According to r²SCAN, RuO2 [#136] has an a-axis lattice constant of 4.483 Å, a lattice constant c of 3.113 Å, a density ρ of 7.064 g/cc, a mean nearest-neighbour (NN) spacing of 1.936 Å, a shortest O–neighbor distance in the first coordination shell of 1.936 Å and a longest O–neighbour distance in the first coordination sphere of 1.986 Å. Experiment gives it a = 4.51, c = 3.11 Å (tetragonal) and a density of 6970 kg/m³ (tetragonal, 298 K). At the GGA-PBEsol level, Mg2Zn2SSe3 [#156] (-1% biaxial strain in the (0001) plane) shows an average volume per atom of 23.1 Å³/atom. At the GGA-PBE level, YSi2NbO8 [#119] (remark: doubtful) shows a hole effective mass (harmonic mean over directions) of 2.514 m_e. According to RPBE, Al3V3N8 [#166] has a computed energy band gap of 0.33 eV. According to r²SCAN, CuIn [Pm-3m] has a mean density of states in a window of roughly ±0.2 eV centred on E_F of 0.382 states/eV per atom, a Fermi velocity averaged over the Fermi surface of 10.88 10⁵ m/s and an energy relative to the Imma phase of 43.90 meV per atom. According to LDA, NaSn3 [Pm-3m] (+2.4% uniaxial strain along [001], other dimensions held) has a computed energy band gap of 0.00 eV. At the HSE level, FeTeS [Pmn21] (+4.5% shear strain between [001] and [100]) shows a computed energy band gap of 1.38 eV. At the GGA-PBEsol level, cubic perovskite CsMgF3 shows a static ε_r of 7.2. According to PET-OMat-S (machine-learned potential), orthorhombic Ca3Mn2O7 [#36] has an average volume per atom of 11.6 Å³/atom. When Ca3Mn2O7 (Cmc21) is measured, the volume is 11.10 Å³/atom (298 K, diffraction). At the GFN1-xTB (tight binding) level, α-Sn [#227] shows an average volume per atom of 34.4 Å³/atom. When Sn (Fd-3m) is measured, the volume is 34.19 Å³/atom (diffraction). At the GGA-PBEsol level, a nanosheet of In2SeS shows an electron affinity of 4.41 eV. At the GGA-PBE level, Ge3Si [#156] (-0.75% biaxial strain in the (0001) plane) shows an average volume per atom of 22.8 Å³/atom.